DFT results

r2SCAN predicts that MgCdZn2S4 in P3m1 has an a-axis lattice constant of 3.936 Å, a unit-cell edge length c of 12.96 Å, a ρ of 3.778 g/cm3, an average nearest-neighbor distance of 2.376 Å, a shortest Zn nearest-neighbour distance of 2.327 Å and a longest Zn bond length in the first coordination shell of 2.387 Å. PET-OMAD-S (machine-learned potential) gives Al2B3N5 in C2 (-1.5% biaxial strain in the (001) plane) a V/N of 7.4 Å^3/atom. PBEsol gives WCoGe in P-62m, hexagonal an a-axis lattice constant of 5.989 Å, a unit-cell edge length c of 3.821 Å, a ρ of 13.24 g/cm3, an average nearest-neighbor distance of 2.402 Å, a shortest W nearest-neighbour distance of 2.553 Å and a longest W bond length in the first coordination shell of 3.091 Å. MACE-MPA-0 (machine-learned potential) gives alpha-tungsten disilicide (remark: without LO-TO splitting) an ω_max(Γ) of 407 cm⁻¹. As measured, WSi2 (I4/mmm) has a highest zone-centre phonon of 450 cm⁻¹ (film, Raman scattering). PBE predicts that RhPt2Pd2Au3 in P2/m, monoclinic has a formation energy of 0.02 eV atom⁻¹. r²SCAN+D3(BJ) gives ZnSc2O4 in Fd-3m (+2% biaxial strain in the (001) plane, other dimensions held) a calculated energy band gap of 3.58 eV. PET-MAD-S 1.6 (machine-learned potential) gives B2Te5 in I4/m, tetragonal a lowest zone-centre optic mode frequency (negative when imaginary) of 85.02 cm⁻¹. PBEsol gives A15 Mo3Pt in Pm-3n (-2.4% uniaxial strain along [111]) an a-axis lattice constant of 4.953 Å, a ρ of 13.21 g/cm3, an average nearest-neighbor distance of 2.548 Å, a shortest Mo nearest-neighbour distance of 2.477 Å, a longest Mo bond length in the first coordination shell of 3.115 Å and an average Poisson strain of 1.022 %. Experimentally, unstrained Mo3Pt (A15, Pm-3n) has a = 4.989 Å. PET-OMAD-S+D3(BJ) (machine-learned potential) predicts that AlBN2 in P-3m1 has a V/N of 12.1 Å^3/atom. r²SCAN+rVV10 predicts that a two-dimensional (2D) nanosheet of MoW3S2Se6 (remark: doubtful) has an ionisation energy of 5.69 eV. r2SCAN predicts that LaSi2TaO8 in I-4m2, tetragonal (remark: doubtful) has a harmonic average of the effective mass of holes over crystal directions of 1.256 m_0. PBE gives La2YLuO6 in P21/c a calculated energy band gap of 4.45 eV. GW (G0W0 from PBE) gives HfZrGe2O8 in C2/m, monoclinic (+1% strain applied along the [010] axis) a calculated Eg^dir of 2.893 eV. PBE gives WNb in Pm-3m, cubic (8 GPa) an a-axis lattice constant of 3.204 Å, a ρ of 13.97 g/cm3, an average nearest-neighbor distance of 2.775 Å, a shortest Nb nearest-neighbour distance of 2.775 Å, a longest Nb bond length in the first coordination shell of 2.775 Å and a volume change of -3.180 %. MS2 gives rock-salt GeSe in Fm-3m a formation energy of -0.19 eV atom⁻¹. Experimentally, GeSe (Pnma) has a formation enthalpy of -50.3 kJ/mol (298.15 K, fluorine combustion calorimetry). PET-OMAD-S (machine-learned potential) predicts that PtAu3Sn4 in P2/m has a formation energy of -0.29 eV atom⁻¹. SevenNet-0 (machine-learned potential) predicts that BaSnTi2O6 in P4/mmm has a formation energy of -2.68 eV atom⁻¹. GW (G0W0 from PBEsol) predicts that Al2ScInN4 in P2/m, monoclinic has a calculated energy band gap of 3.01 eV. PBEsol gives MgZnO2 in P-4m2, tetragonal a V/N of 11.9 Å^3/atom. PBE+U gives Cs2MnP2O7 in Cc, monoclinic a maximum local spin moment of 4.620 μ_B. mBJ predicts that ScPb2TaO6 in Pmm2 (-3% uniaxial strain along [100], other dimensions held) has an electron effective mass of 0.38 m_0. PBE gives Ca2YInTe5 in P21, monoclinic a lowest zone-centre optic mode frequency (negative when imaginary) of 24.98 cm⁻¹. HSE06 predicts that SnSiO4 in Cmmm, orthorhombic has a calculated energy band gap of 3.63 eV. PET-OMat-S (machine-learned potential) predicts that anatase-type zirconia has a V/N of 14.6 Å^3/atom. When ZrO2 (P21/c) is measured, the volume is 11.70 Å³/atom (diffraction). rev-vdW-DF2 gives MoVS4 in P-6m2, hexagonal (1.5 GPa) a density of states N(E) averaged over approximately EF ± 0.2 eV of 0.371 states/eV per atom, a near-EF spin polarization of -33.01 % and a maximum local spin moment of 0.608 μ_B. r2SCAN gives Mg2Cu in P6222, hexagonal (+2% strain applied along the [1-100] axis) a V/N of 17.8 Å^3/atom. In the lab, unstrained Mg2Cu (Fddd) shows a volume of 18.22 Å³/atom (diffraction). PET-OMAD-S+D3(BJ) (machine-learned potential) predicts that NaLiTa2S6 in R32, rhombohedral (10 GPa) has a V/N of 17.3 Å^3/atom. PBE predicts that Li4WO4 in I4/m, tetragonal has a V/N of 10.7 Å^3/atom. PBE gives pyrite-type nickel diarsenide a density of states N(E) averaged over approximately EF ± 0.4 eV of 0.261 states/eV per atom. r²SCAN+rVV10 predicts that graphite (carbon) in P63/mmc, hexagonal (+0.5% isotropic strain within the (0001) plane) has a perpendicular strain ε⊥ along the (0001) normal of 0.120 %. PBEsol gives LaCu2 in P6/mmm, hexagonal an a-axis lattice constant of 4.272 Å, a unit-cell edge length c of 3.741 Å, a ρ of 7.472 g/cm3 and an average nearest-neighbor distance of 2.676 Å. When it is measured, a = 4.346, c = 3.807 Å (diffraction). MS2 predicts that HfGeSi2O8 in I-4m2, tetragonal (remark: doubtful: it includes the strain energy of another functional's geometry) has a formation energy of -2.64 eV atom⁻¹.